Computed values

Q: What does r²SCAN+rVV10 give for NiAg4Al5 (P3m1)?
A: The density of states within about 0.2 eV of the Fermi level is 0.342 states/eV per atom.

Q: What does r²SCAN+SOC give for Sc$_2$PtCu$_2$ (I4/mmm) (-0.8% uniaxial strain along [110])?
A: The density of states within about 0.2 eV of the Fermi level is 0.358 states/eV per atom.

Task: estimate the DFT-PBEsol result for CoPdB$_2$ (Pmc2$_1$) (on the lattice of CoNiB2).
Answer: density of states within about 0.2 eV of the Fermi level 0.513 states/eV per atom

Q: What does DFT-HSE06 give for NbGeAs (P4/nmm)?
A: The density of states within about 0.2 eV of the Fermi level is 0.181 states/eV per atom.

Task: estimate the SCAN+rVV10 result for AgBr$_4$ (C2/m) (remark: doubtful).
Answer: density of states within about 0.2 eV of the Fermi level 0.478 states/eV per atom

Task: estimate the DFT-r2SCAN result for Pd6Se (R-3m) (on the lattice of Pd6Te).
Answer: density of states within about 0.2 eV of the Fermi level 0.819 states/eV per atom

Task: estimate the LDA (VWN) result for RuCo$_5$Cu$_2$ (Immm).
Answer: density of states within about 0.2 eV of the Fermi level 1.398 states/eV per atom, spin polarisation near the Fermi level -43.94 % and largest spin moment on one atom 1.477 μB

Q: What does DFT-PBEsol give for Ca$_2$IrGaO$_6$ (C2/m) (remark: doubtful: two programs disagree under PBEsol)?
A: The density of states within about 0.2 eV of the Fermi level is 0.551 states/eV per atom and the spin polarisation near the Fermi level is -33.70 %.

Task: estimate the PBEsol+SOC result for MgErNi$_4$ (F$\bar{4}$3m).
Answer: density of states within about 0.2 eV of the Fermi level 1.862 states/eV per atom, largest spin moment on one atom 2.479 μB and largest orbital moment on one atom, in size 3.427 μB

Task: estimate the LDA+SOC result for SnPt2S2Se4 (P3m1).
Answer: density of states within about 0.2 eV of the Fermi level 0.143 states/eV per atom

Q: What does SCAN+rVV10 give for ScCoTiSi$_2$ (C2/m) (+2% biaxial strain in the (100) plane)?
A: The density of states within about 0.2 eV of the Fermi level is 0.567 states/eV per atom.

Task: estimate the DFT-PBEsol result for Ti$_2$Ir$_2$In (P4/mbm).
Answer: density of states within about 0.2 eV of the Fermi level 0.672 states/eV per atom

Task: estimate the DFT-r2SCAN result for FeNi$_2$Ga (P4/mmm) (at 5 GPa).
Answer: density of states within about 0.2 eV of the Fermi level 0.510 states/eV per atom, mean Fermi velocity 3.772 10⁵ m/s, spin polarisation near the Fermi level -31.23 % and largest spin moment on one atom 2.935 μB

Task: estimate the LAK result for IrTi$_7$ (Fm$\bar{3}$m) (remark: doubtful: the average over energy may be far from the value at the Fermi level itself, and can even change the other way).
Answer: density of states within about 0.2 eV of the Fermi level 1.743 states/eV per atom

Q: What does BLYP give for Ca$_2$Cd$_3$Cu$_2$ (C2/m) (-0.8% biaxial strain in the (001) plane)?
A: The density of states within about 0.2 eV of the Fermi level is 0.446 states/eV per atom.

Task: estimate the optPBE-vdW result for InSnS (R$\bar{3}$m).
Answer: density of states within about 0.2 eV of the Fermi level 0.155 states/eV per atom

Task: estimate the DFT-PBEsol result for Pd$_5$ZnAl$_2$ (Cmmm).
Answer: density of states within about 0.2 eV of the Fermi level 0.186 states/eV per atom

Task: estimate the DFT-PBEsol result for IrCo$_7$ (Fm$\bar{3}$m).
Answer: density of states within about 0.2 eV of the Fermi level 1.270 states/eV per atom, spin polarisation near the Fermi level -51.83 % and largest spin moment on one atom 1.921 μB

Task: estimate the rSCAN result for Hf$_2$TlC (P6$_3$/mmc) (+3% uniaxial strain along [0001]).
Answer: density of states within about 0.2 eV of the Fermi level 0.228 states/eV per atom

Task: estimate the DFT-r2SCAN result for VSi4C4Sn (Cm).
Answer: density of states within about 0.2 eV of the Fermi level 0.140 states/eV per atom, spin polarisation near the Fermi level -99.87 % and largest spin moment on one atom 0.873 μB

In experiments on Co0.75Mn0.25 (alloy, Fm-3m), the ordered moment is 0.6 μB (for Co, average moment).
Task: estimate the vdW-DF2 result for MnCo$_3$ (P4/mmm).
Answer: density of states within about 0.2 eV of the Fermi level 1.309 states/eV per atom, spin polarisation near the Fermi level -21.11 % and largest spin moment on one atom 2.918 μB

Q: What does DFT-r2SCAN give for Sr4Sn3Si (Pmm2)?
A: The density of states within about 0.2 eV of the Fermi level is 0.357 states/eV per atom.

Task: estimate the DFT-HSE06 result for Co$_3$Pt$_2$Al$_3$ (R$\bar{3}$m).
Answer: density of states within about 0.2 eV of the Fermi level 0.351 states/eV per atom, spin polarisation near the Fermi level -27.97 % and largest spin moment on one atom 2.112 μB

Q: What does vdW-DF-cx give for CsCl-type PdIn (-1.5% biaxial strain in the (111) plane)?
A: The density of states within about 0.2 eV of the Fermi level is 0.348 states/eV per atom, the mean Fermi velocity is 10.08 10⁵ m/s, the energy relative to the unstrained cell is 5.054 meV/atom and the mean in-plane stress, positive in tension is -3.309 GPa.

Q: What does r²SCAN+SOC give for NiAgCu$_6$ (Pmm2)?
A: The density of states within about 0.2 eV of the Fermi level is 0.382 states/eV per atom.

Q: What does DFT-PBEsol give for CoAl$_2$ (I4/mmm) (on the lattice of RuAl2)?
A: The density of states within about 0.2 eV of the Fermi level is 0.589 states/eV per atom, the mean Fermi velocity is 2.539 10⁵ m/s, the spin polarisation near the Fermi level is -47.37 % and the largest spin moment on one atom is 0.284 μB.

Q: What does SCAN+rVV10 give for TiTe3 (P4/mmm) (-1% biaxial strain in the (110) plane)?
A: The density of states within about 0.2 eV of the Fermi level is 0.456 states/eV per atom, the mean Fermi velocity is 8.313 10⁵ m/s, the spin polarisation near the Fermi level is 43.07 %, the largest spin moment on one atom is 1.646 μB, the energy relative to the unstrained cell is 3.535 meV/atom and the mean in-plane stress, positive in tension is -1.779 GPa.

Task: estimate the DFT-PBEsol result for Mg$_4$Sb$_2$N (I4/mmm).
Answer: density of states within about 0.2 eV of the Fermi level 0.400 states/eV per atom, shear modulus (Hill average) 19.21 GPa, Young's modulus (Hill average) 52.56 GPa, elastic constant C11 97.86 GPa, elastic constant C12 56.66 GPa and elastic constant C13 42.14 GPa

Task: estimate the HISS result for UPd2Sn3 (P6/mmm, no. 191) (remark: not the ground state).
Answer: density of states within about 0.2 eV of the Fermi level 0.560 states/eV per atom, spin polarisation near the Fermi level 48.59 % and largest spin moment on one atom 2.562 μB

Q: What does mBEEF give for RuCu$_3$Al$_6$ (P3m1)?
A: The density of states within about 0.2 eV of the Fermi level is 0.197 states/eV per atom.

Q: What does optB88-vdW give for In$_5$N$_2$Sb$_3$ (Imm2) (at 2 GPa)?
A: The density of states within about 0.2 eV of the Fermi level is 0.257 states/eV per atom.

Task: estimate the DFT-PBEsol result for VMoNi$_8$ (P4/m).
Answer: density of states within about 0.2 eV of the Fermi level 1.181 states/eV per atom, shear modulus (Hill average) 101.0 GPa, Young's modulus (Hill average) 266.6 GPa, elastic constant C11 353.9 GPa, elastic constant C12 176.1 GPa and elastic constant C13 207.1 GPa